ordered Zr0.5Ti0.5SSe (P-3m1, no. 164), neutral vacancy on the Se sublattice, 24-atom cell, from the pure elements; LDA (remark: doubtful: it includes the strain energy of another functional's geometry); E_f: 2.60 eV
Nb2Cr2CN (110) (P4mm, no. 99), 4.3 Å film; GGA-PBEsol (remark: doubtful); average nearest-neighbor distance ⟨d_NN⟩: 2.032 Å; slab thickness between the outermost nuclei: 2.516 Å; shortest interatomic distance: 1.966 Å
CrGe2SeS2 (Immm, no. 71); r²SCAN; magnetic moment: 0.67 μB/atom
anticotunnite Na2S; GGA-PBEsol; a-axis length: 7.073 Å; b: 4.277 Å; c: 8.335 Å; crystal density: 2.056 g/cm³; average nearest-neighbor distance ⟨d_NN⟩: 2.770 Å; shortest interatomic distance: 2.725 Å; vs measured: Na2S (cubic, Fm-3m): density = 1.856 g/cm³ (287 K)
ordered PdPtSi0.5Ge1.5 (I4mm, no. 107); r²SCAN; mean atomic volume: 15.6 A^3/atom
ordered Zn0.5Cd0.5CO3 (R-3, no. 148); LDA; mean atomic volume: 10.0 A^3/atom
Ag, (001) film, about 10 Å thick, with In for the outermost Ag; r²SCAN; density of states within about 0.2 eV of the Fermi energy: 0.399 states/eV per atom
BaCdPF (100) (P4/nmm, no. 129), 6.4 Å film; BLYP; conduction band minimum below the vacuum level: 2.32 eV
NaFeAs (P4/nmm, no. 129), Na-site Cd, 1 in 8; TPSS (remark: doubtful: it includes the strain energy of another functional's geometry); substitution energy: 0.85 eV
ordered LiTa0.5Nb0.5O3 (010) (Amm2, no. 38), 13.1 Å film; GGA-PBEsol; ionisation energy: 7.69 eV
Co2PtAl (110) (Pmmm, no. 47), 6.4 Å film; GGA-PBE; electron work function: 4.70 eV
BiSbSTe2 (R3m, no. 160), two-dimensional crystal, 1 layer; PBEsol+D3(BJ) (remark: doubtful); conduction band minimum below the vacuum level: 4.32 eV
D019 ZrNi3 (P63/mmc); r²SCAN; a-axis length: 5.265 Å; c: 4.272 Å; vs measured: a = 5.327, c = 4.321 Å (Ni3Sn type, powder, X-ray diffraction)
Hf4Co7Ge6 (Im-3m, no. 229), neutral Hf antisite on the Co site (6-fold site), 34-atom cell; GGA-PBEsol; density of states within about 0.4 eV of the Fermi energy: 0.509 states/eV per atom
ordered Ga0.6Al0.4P0.6As0.4 (Cm, no. 8), Al-site Sn (next to 1 As and 3 P), 1 in 6; LDA (remark: doubtful: it includes the strain energy of another functional's geometry); substitution energy: 2.11 eV
TaNiSi (F-43m, no. 216), neutral Ni antisite on the Ta site, 24-atom cell, from the pure elements; MACE-MPA-0 (machine-learned potential); E_f: 0.65 eV
ordered Mg0.5Zn0.5O (C2/m, no. 12), Zn-site In (site 2 of 2), 1 in 6; r²SCAN; a-axis length: 15.82 Å; b: 3.046 Å; c: 5.287 Å; average distance from the dopant site to its 6 nearest neighbors: 2.213 Å; change in cell volume per atom: 5.225 %
cubic CdF2; HSE06@PBE; calculated E_g (direct): 5.490 eV; vs measured: smallest direct gap = 8.7 eV
Heusler Ni2MnSi, neutral vacancy on the Si sublattice, 32-atom cell; GGA-PBEsol; average outward relaxation of the first-neighbor shell around the defect: 0.002 Å; largest displacement of a host atom: 0.031 Å
SrPbTi2O6 (Pmm2, no. 25), neutral vacancy on the O sublattice (site 1 of 4), 30-atom cell; GGA-PBEsol (remark: doubtful); total spin magnetic moment of the cell: 0.104 μ_B; maximum spin magnetic moment on a single atom: 0.047 μ_B
ordered Sr0.5Ca0.5H2 (100) (Pmn2_1, no. 31), 7.5 Å film; PET-OMat-S+D3(BJ) (machine-learned potential); surface energy: 0.78 J/m2
LiI (Fm-3m), (110) surface, 6.3 Å film; LDA; ionisation energy: 5.66 eV; vs measured: LiI (Fm-3m): ionisation energy = 7.3 eV (photoemission threshold)
CaHfSi2 (Amm2, no. 38); GGA-PBEsol (remark: doubtful: it includes the strain energy of another functional's geometry); formation enthalpy: -0.59 eV atom⁻¹
SiO2 (010) (Cc, no. 9), 8.8 Å film; GGA-PBE; conduction band minimum below the vacuum level: 4.95 eV; vs measured: SiO2 (phase not stated): electron affinity = 0.9 eV